Simulation summary

Compound; Space group; Case; Method; Remark; Result; experiment
ScSnSbTe4; -; sheet; DFT-PBEsol; -; "unit-cell parameter a 4.235 Å; average nearest-neighbor distance 2.967 Å; out-of-plane distance between the outermost atoms 10.74 Å"; -
KScPb2S6; Amm2, orthorhombic; -; MACE-MPA-0 (machine-learned potential); -; formation energy -0.7 eV atom⁻¹; -
ordered In0.25Sc0.25Al0.5N; P3m1, trigonal; +2% biaxial strain in the (10-10) plane, other dimensions held; DFT-PBE; -; "orientationally averaged effective hole mass (harmonic average) 0.765 mₑ; elastic strain energy 10.88 meV atom⁻¹; half-trace of the in-plane stress tensor (compression negative) 6.666 GPa"; -
TiVN2; Pmm2, orthorhombic; -; SevenNet-l3i5 (machine-learned potential); -; lowest Γ-point phonon frequency excluding acoustic modes (imaginary reported as negative) 169.5 cm⁻¹; -
Li3As; P63/mmc, hexagonal; -; RPBE+D3; -; computed VBM–CBM gap 0.6 eV; -
TiNbCN; P4/mmm; -; PET-MAD-S 1.6 (machine-learned potential); -; lowest Γ-point phonon frequency excluding acoustic modes (imaginary reported as negative) 184.0 cm⁻¹; -
PtCoSi; F-43m, cubic; -; optB88-vdW; doubtful: it includes the strain energy of another functional's geometry; formation energy -0.4 eV atom⁻¹; -
Pd2NiSi6; Immm; -; DFT-PBE; -; N(E) within ~0.2 eV of EF 0.305 states/eV per atom; -
WPtSi; Pnma, orthorhombic; -; PET-OMat-S (machine-learned potential); -; formation energy -0.3 eV atom⁻¹; -
YTaO4; P-4m2; -; DFT (LDA); doubtful; orientationally averaged effective hole mass (harmonic average) 1.382 mₑ; -
Ti3V3Tl2C2; P-4m2, tetragonal; -; DFT-PBE; -; N(E) within ~0.2 eV of EF 0.901 states/eV per atom; -
HfGeSi2O8; P3m1, trigonal; -; DFT-PBE; -; cell volume per atom 22 A^3/atom; -
Ag3Sn; Pm-3m, cubic; -; DFT-PBE; -; "stiffness matrix element C44 25.27 GPa; Drude plasma energy ħω_p averaged over directions 7.768 eV; direction-averaged ρλ 9.694 10⁻¹⁶ Ω m²; νH 0.381; polycrystalline longitudinal sound velocity 3.353 km s⁻¹; speed of sound (shear waves, polycrystal) 1.469 km s⁻¹"; -
InGaNAs; Cm, monoclinic; -; DFT (LDA); -; "arithmetic mean of the Voigt and Reuss shear moduli 29.27 GPa; VRH Young's modulus 78.04 GPa; νH 0.333; polycrystalline longitudinal sound velocity 4.493 km s⁻¹; speed of sound (shear waves, polycrystal) 2.247 km s⁻¹; Debye temperature from elastic constants 278.4 K"; -
Al2PSb; P3m1; -1.5% uniaxial strain along [11-20]; DFT (LDA); -; cell volume per atom 24 A^3/atom; -
Cd2AsCl; P-6m2, hexagonal; -; DFT-r2SCAN; -; formation energy -0.4 eV atom⁻¹; -
LiWO2; R-3m, rhombohedral; -; r2SCAN+rVV10; doubtful: it includes the strain energy of another functional's geometry; formation energy -2.0 eV atom⁻¹; -
ordered In1.5Al1.5N2As; P3m1, trigonal; +1.5% biaxial strain in the (0001) plane; DFT (LDA); -; computed VBM–CBM gap 0.0 eV; -
PtNi; P-6m2, hexagonal; -; LDA (VWN); -; "N(E) within ~0.2 eV of EF 1.737 states/eV per atom; mean carrier speed at the Fermi energy 2.422 10⁵ m/s; spin polarization P close to the Fermi level -73.03 %; largest single-site spin moment (m_max) 0.799 μB"; Ni0.5Pt0.5 (alloy, Fm-3m): ordered moment 0.28 μB (for Ni, magnetic diffuse neutron scattering)
In2GeSiO7; Cm; -1.5% biaxial strain in the (100) plane; DFT-PBE; -; "elastic strain energy 3.539 meV atom⁻¹; half-trace of the in-plane stress tensor (compression negative) -2.941 GPa"; -
Zr2Rh4AlBi; R-3m; -; rVV10; -; N(E) within ~0.2 eV of EF 0.452 states/eV per atom; -
Na3LiS4; P-3m1; +2.4% biaxial strain in the (0001) plane, other dimensions held; HSE06@PBE; -; computed lowest direct band-gap energy E_dir 2.506 eV; -
Hf3Pt2Si3; Cmcm, orthorhombic; -; SevenNet-0 (machine-learned potential); -; "arithmetic mean of the Voigt and Reuss shear moduli 36.07 GPa; VRH Young's modulus 100.8 GPa; νH 0.397; polycrystalline longitudinal sound velocity 4.130 km s⁻¹; speed of sound (shear waves, polycrystal) 1.707 km s⁻¹; Debye temperature from elastic constants 223.9 K"; -
SrSc2NbO6; R32; -; DFT-PBEsol; -; cell volume per atom 13 A^3/atom; -
NaMg4LaSb4; P2/m; -; DFT-PBEsol; without LO-TO splitting; highest optical phonon frequency at Γ 259 cm⁻¹; -
ScRe6Ge6; P6/mmm; -; DFT-PBE; -; "ρ_calc 12.56 g/cc; average nearest-neighbor distance 2.648 Å; unit-cell parameter a 5.351 Å; cell parameter along the c axis 8.517 Å; avg. NN distance at the Re site (10 neighbors) 2.683 Å"; -
ordered Hf0.5Zr0.5S2; -; 2D sheet; HSE06@PBE; -; VBM depth below vacuum 6.9 eV; -
GaP; R-3m, rhombohedral; -0.8% biaxial strain in the (10-10) plane; HSE06@PBE; -; computed lowest direct band-gap energy E_dir 1.792 eV; unstrained GaP (zincblende, F-43m): smallest direct gap 2.78 eV (300 K)
ordered In0.4Al0.6N; R-3m, rhombohedral; +1.2% biaxial strain in the (0001) plane; DFT-PBE; -; "unit-cell parameter a 3.094 Å; cell parameter along the c axis 37.85 Å; ρ_calc 6.043 g/cc; average nearest-neighbor distance 2.146 Å; shortest center-to-vertex distance in the N coordination polyhedron 2.100 Å; distance from nitrogen to the furthest atom in its first coordination sphere 2.311 Å"; -
LaLuO3; P21/m, monoclinic; -; DFT (LDA); -; computed VBM–CBM gap 3.8 eV; LaLuO3 (perovskite, Pnma): optical gap 5.6 eV
GeBiSbS4; I-4m2, tetragonal; -; PET-OMAD-S (machine-learned potential); without LO-TO splitting; highest optical phonon frequency at Γ 229 cm⁻¹; -
ordered Ge0.25Si0.75O2; P3, trigonal; -; PW91; -; electron effective mass m* 1.31 mₑ; -